| Formula | Space group | System | Functional | Result | experimental value |
|---|---|---|---|---|---|
| ScHfC2 | #194 | - | HSE06 hybrid DFT | density of states within about 0.2 eV of the Fermi level 0.335 states/eV per atom | - |
| HfPt2Ga | #194 | on the lattice of TiPt2Ga | DFT (PBEsol) | density of states within about 0.2 eV of the Fermi level 0.406 states/eV per atom | - |
| AgAuSn | #107 | - | HSE06 hybrid DFT | density of states within about 0.2 eV of the Fermi level 0.252 states/eV per atom; mean Fermi velocity 11.59 10⁵ m/s | - |
| WRu3N4 | #25 | - | r2SCAN meta-GGA | density of states within about 0.2 eV of the Fermi level 0.598 states/eV per atom | - |
| P-Ti3AlC | - | +2.4% biaxial strain in the (001) plane | mBEEF | density of states within about 0.2 eV of the Fermi level 0.641 states/eV per atom; energy relative to the unstrained cell 16.77 meV/atom; mean in-plane stress, positive in tension 7.342 GPa | - |
| SrHg2In2 | #139 | - | HSE12s | density of states within about 0.2 eV of the Fermi level 0.302 states/eV per atom | - |
| TeOBr2I2 | #12 | on the lattice of WOBr2I2 | rVV10 | density of states within about 0.2 eV of the Fermi level 0.991 states/eV per atom | - |
| Pt (platinum) | #225 | +2.25% biaxial strain in the (111) plane | r2SCAN meta-GGA | density of states within about 0.2 eV of the Fermi level 1.649 states/eV per atom; mean Fermi velocity 4.416 10⁵ m/s; Drude plasma energy (mean over directions) 8.897 eV; Drude plasma energy (in the basal plane) 8.511 eV; Drude plasma energy (along c) 9.621 eV; resistivity times mean free path, ρλ (mean over directions) 3.739 10⁻¹⁶ Ω m² | unstrained Pt (Fm-3m): plasma energy 5.15 eV (Drude fit by eye to infrared optical constants), plasma energy 5.1 eV; unstrained Pt (fcc, Fm-3m): plasma energy 5.15 eV (optical) |
| Mo2Ag2Cu | #107 | +0.8% uniaxial strain along [001] | r2SCAN meta-GGA | density of states within about 0.2 eV of the Fermi level 0.665 states/eV per atom; energy relative to the unstrained cell 0.340 meV/atom; uniaxial stress, positive in tension 0.936 GPa | - |
| B2Al2N3As | Pmm2 | - | DFT (PBEsol) | density of states within about 0.2 eV of the Fermi level 0.181 states/eV per atom | - |
| NbIr2Cu | #139 | - | optB88-vdW | density of states within about 0.2 eV of the Fermi level 0.564 states/eV per atom; mean Fermi velocity 5.128 10⁵ m/s | - |
| NbAuAl | #187 | - | DFT (PBEsol) | density of states within about 0.2 eV of the Fermi level 0.648 states/eV per atom; mean Fermi velocity 2.839 10⁵ m/s; Drude plasma energy (mean over directions) 3.186 eV; Drude plasma energy (in the basal plane) 3.335 eV; Drude plasma energy (along c) 2.865 eV; resistivity times mean free path, ρλ (mean over directions) 15.66 10⁻¹⁶ Ω m² | - |